Calculated properties

| compound | space group | system | functional | calculated electronic band gap [eV] | measured |
|---|---|---|---|---|---|
| CaAlSiN3 (calcium aluminum silicon nitride) | P21, #4 | (1 0 0) facet, 9.8 Å thick film | DFT (PBEsol) | 2.45 | bulk CaAlSiN3 (alloy, Cmc21): band gap 5.0 eV |
| Ca2PF | Pmmn, #59 | (0 1 0) facet, 8.5 Å thick film | hybrid DFT (HSE06) | 0.78 | - |
| BaPdMnGa | Cm | - | TASK | 0.00 | - |
| Hf-Zr-Ga compound HfZrGa2 | I41md, #109 | - | hybrid DFT (HSE06) | 0.00 | - |
| Hf-Ta-Mo compound HfTa5Mo6 | Immm, #71 | - | r2SCAN+SOC | 0.00 | - |
| Fr2SnI4 (francium tin iodide) | I4/mmm, #139 | (0 0 1) facet, 9.6 Å thick film | HISS+SOC | 1.22 | - |
| Ca-Y-Pt compound CaYPt2 | P4/mmm, #123 | - | DFT (PBEsol) | 0.00 | - |
| Pd-Au-Al compound PdAuAl4 | P4/mmm, #123 | (1 0 1) facet, 10.3 Å thick film | DFT (PBEsol) | 0.00 | - |
| Ca9Te2SeC9 | P-62m | - | hybrid DFT (HSE06) | 1.68 | - |
| SrPtTeO6 | P312 | (11-20) surface, 7.9 Å film | DFT-LDA | 0.40 | - |
| Y-Pt-Ni compound YPtNi | P-62m, #189 | (10-10) facet, 17.6 Å thick film | DFT (r2SCAN) | 0.00 | - |
| Cs2TlH3F6 | C2/m, #12 | - | optPBE-vdW | 5.05 | - |
| Fe2Co | P-6m2 | (11-20) surface, 7.3 Å film | HSEsol | 0.00 | - |
| Cs3Ag2Cl3Br2 | I4/mmm | (100) surface, 10.2 Å film | HISS | 4.03 | - |
| BaCu2GaS4 (barium copper gallium sulfide) | I-42m, #121 | (1 0 0) facet, 12.7 Å thick film | hybrid DFT (HSE06) | 0.00 | - |
| NaBeP (sodium beryllium phosphide) | P63/mmc, #194 | (11-20) facet, 9.2 Å thick film | DFT (r2SCAN) | 2.08 | - |
| Zr2TiSe3Te3 | Cm, #8 | - | HSE06+D3(BJ) | 0.00 | - |
| Li2AuSn2 | I41/amd | (001) surface, 19.6 Å film | hybrid DFT (HSE06) | 0.00 | - |
| Ba2BiSbO6 | C2/m, #12 | (0 1 0) facet, 12.0 Å thick film | DFT-LDA | 1.75 | - |
| CsRbH2BrCl3 | C2, #5 | - | r2SCAN50 | 8.56 | - |
| Cs2OsO2Cl4 | I4/mmm | (100) surface, 14.4 Å film | hybrid DFT (HSE06) | 3.19 | - |
| Mg-Pt-Ga compound Mg4Pt2Ga3 | C2/m, #12 | (1 1 0) facet, 8.1 Å thick film | hybrid DFT (HSE06) | 0.00 | - |
| NbAu2 | Cmmm | - | hybrid DFT (HSE06) | 0.00 | - |
| Mg3Si2 | P43212 | (100) surface, 5.2 Å film | HSE12s | 0.00 | - |
| Mg-Sc-Pd-Au compound Mg3Sc3Pd2Au | - | (10-10) film, ~12 Å thick, indexed on the ordered crystal's axes, outermost Mg replaced by Cd | hybrid DFT (HSE06) | 0.00 | - |
| MgTiN2 (magnesium titanium nitride) | R-3m, #166 | (11-20) facet, 4.5 Å thick film | hybrid DFT (HSE06) | 1.07 | - |
| V-Pd-Au compound VPd5Au2 | I4/mmm, #139 | (1 0 0) facet, 9.8 Å thick film | DFT (r2SCAN) | 0.00 | - |
| Ta-Ni-Cu compound TaNi6Cu5 | P2/m, #10 | - | HSEsol | 0.00 | - |
| Hf-Ta-Ir compound HfTaIr6 | Fm-3m, #225 | - | revTPSS | 0.00 | - |
| baryte-type caesium permanganate | - | - | r2SCAN+rVV10 | 2.39 | - |
| Sr-Mg-Zn compound SrMgZn | - | (001) film, around 8 Å in thickness, indices relative to the ordered structure's axes | N12-SX | 0.00 | - |
| Ga2AlNAs2 | Cm | (010) surface, 7.5 Å film | hybrid DFT (HSE06) | 2.10 | - |